Calculated properties

ScAlN2 (R-3m), at 2.5 GPa; r2SCAN (remark: without LO-TO splitting); highest optical phonon frequency at Γ: 711 cm^-1
Pb2Sb2STe4 (R3m); r2SCAN (remark: doubtful: it includes the strain energy of another functional's geometry); E_form: -0.27 eV per atom
InGa2BSb4 (Pm), +2% biaxial strain in the (001) plane; MACE-MPA-0 (machine-learned potential); elastic strain energy: 6.124 meV/atom; ⟨σ∥⟩ (tension positive): 1.710 GPa
In2SbBi (I-42d); HSE06 (remark: doubtful: it includes the strain energy of another functional's geometry); E_form: -0.15 eV per atom
Ta3Ni2 (I4/mmm); BEEF-vdW; K0: 202 GPa
Ir2Pt (I4/mmm); PBEsol; in-plane ρ0 × λ (⊥ c): 4.007 10⁻¹⁶ Ω m²; c-axis resistivity–mean free path product: 5.168 10⁻¹⁶ Ω m²
CdZn4Te5 (R3m); PBEsol; elastic stiffness coefficient c13: 28.35 GPa; elastic stiffness coefficient c33: 91.68 GPa; elastic stiffness coefficient c44: 17.80 GPa; Voigt-Reuss-Hill Poisson ratio ν_VRH: 0.307; aggregate compressional wave velocity VP: 3.624 km s⁻¹; aggregate shear-wave velocity VS: 1.913 km s⁻¹
Cu3GaS4 (I-42m); LDA; DOS within ~0.2 eV of EF: 0.604 states/eV per atom
Li2AgBiS4 (I-42m); r2SCAN+D4 (remark: doubtful); average high-frequency dielectric constant: 9.160; zero-frequency electronic refractive index (directional average): 3.026
B3 zinc monoxide, -1.6% uniaxial strain along [110]; CHGNet 0.3.0 (machine-learned potential) (remark: without LO-TO splitting); highest optical phonon frequency at Γ: 352 cm^-1; vs measured: ZnO (P63mc): highest zone-centre phonon = 552 cm⁻¹ (the silent B1 mode, at 10 K, by inelastic neutron scattering, on a single crystal)
TiNbMoCu (F-43m); SevenNet-l3i5 (machine-learned potential); V/N: 15.6 Å^3/atom
Cs2RbKH4 (Cmmm); PBEsol; V/N: 27.8 Å^3/atom